Calculated properties

r2SCAN meta-GGA gives cubic PbTiO3 in Pm-3m a calculated direct band gap of 1.963 eV.
optB86b-vdW predicts that RhSe2 in P-3m1 (remark: doubtful: it includes the strain energy of another functional's geometry) has an energy difference ΔE vs. the pyrite-type (Pa-3) polymorph of 35.60 meV per atom.
HSE06@PBE gives monoclinic Zn2AsBr in P2 ((001) in-plane biaxial strain of -1.6%) a calculated energy band gap of 0.9 eV.
revPBE gives GaCoO3 in Pm-3m a density of states N(E) averaged over approximately EF ± 0.2 eV of 0.717 states/eV per atom and a spin polarization near the Fermi level of -60.93 %.
RPBE predicts that WC-type NbN has a wavenumber of the lowest-lying optical phonon at the Brillouin zone centre (negative if imaginary) of 493.8 cm-1.
DFT (PBE) predicts that ScBi2FeO6 in R3 (+2% biaxial strain in the (0001) plane) (remark: doubtful) has an effective mass of electrons of 3.67 m0.
DFT (PBEsol) gives triclinic SnGeSi2O8 in P1 a calculated direct band gap of 3.095 eV.
HSE06 hybrid DFT gives trigonal PbGeC2 in P3m1 (lattice parameters set to PbSiC2 values) a calculated energy band gap of 1.2 eV.
GFN1-xTB (tight binding) gives monoclinic In2Ga3AlP6 in Cm a mean atomic volume of 23 Å3/atom.
rev-vdW-DF2 predicts that TaWSe4 in P-3m1 (+0.5% biaxial strain in the (0001) plane) has a mean atomic volume of 22 Å3/atom.
DFT (PBEsol) gives trigonal MgZnO2 in P3m1 (+3% (11-20) biaxial strain, out-of-plane dimension fixed) a mean distance to the closest neighbouring atom of 2.009 Å, a shortest O nearest-neighbour distance of 2.001 Å and a longest center-to-vertex distance in the O coordination polyhedron of 2.033 Å.
DFT (PBE) predicts that a freestanding sheet of CdHgBr4 (uniaxially strained in-plane by +3.2%, normal to a shortest lattice vector, remaining dimensions unchanged) has a mean distance to the closest neighbouring atom of 2.829 Å, a thickness between the outermost atoms of 3.107 Å, a shortest Br nearest-neighbour distance of 2.815 Å and a longest center-to-vertex distance in the Br coordination polyhedron of 2.962 Å.
DFT-LDA predicts that a sheet of PtTe2 has an ionization energy of 4.9 eV.
r²SCAN+D3(BJ) gives Pt4S3Se5 in P3m1 (-2.4% biaxial strain in the (0001) plane) a strain energy of 13.73 meV per atom and an avg. in-plane stress (+ = tension) of -4.532 GPa.
PBEsol+D3(BJ) predicts that tetragonal BaZnBiF in P4/nmm has a mean atomic volume of 23 Å3/atom.
PET-OMat-S+D3(BJ) (machine-learned potential) gives SnSeS in P1 (+1% biaxial strain in the (001) plane, other dimensions held) a strain energy of 2.143 meV per atom and an avg. in-plane stress (+ = tension) of 1.375 GPa.
DFT-LDA gives alpha-SnSe (remark: doubtful: the k-points may have missed a band edge, or a crossing of bands) a hole effective mass (harmonic mean over directions) of 0.196 m0. When SnSe (Pnma) is measured, the hole mass is 0.35 m_e (photoemission).
PW91 predicts that tetragonal TiNbO4 in I-4m2 has a density of states N(E) averaged over approximately EF ± 0.2 eV of 0.572 states/eV per atom, a spin polarization near the Fermi level of 74.71 % and a largest single-site spin moment (m_max) of 0.465 μ_B.
PET-OMAD-S (machine-learned potential) gives TiN ((001) in-plane biaxial strain of -4.5%) (remark: without LO-TO splitting) a highest phonon wavenumber at q = 0 (without LO–TO splitting) of 672 cm-1.
DFT (PBEsol) gives trigonal Sr2GeVO6 in P-3m1 a magnetization M of 0.1 μB/atom.
DFT (PBEsol) gives cubic TiGe in F-43m (remark: doubtful: the cell is unstable against strain in DFT) an elastic constant C11 of 54.79 GPa, an elastic constant C12 of 72.12 GPa and an elastic constant C44 of -17.06 GPa.
MACE-MPA-0 (machine-learned potential) gives orthorhombic NbOS in Pmn2_1 (remark: without LO-TO splitting) a highest phonon wavenumber at q = 0 (without LO–TO splitting) of 385 cm-1.
PBE+rVV10L gives tetragonal GeGa2Te4 in I-4m2 a density of states N(E) averaged over approximately EF ± 0.2 eV of 0.583 states/eV per atom.
DFT (PBE) gives double perovskite Cs2AgInBr6 in Fm-3m (remark: doubtful: the k-mesh, or the interpolation on it, may be too coarse) a polycrystalline shear modulus in the Voigt-Reuss-Hill approximation of 3.94 GPa, a VRH Young's modulus of 11.14 GPa, an elastic constant C11 of 23.32 GPa and an elastic constant C12 of 21.04 GPa.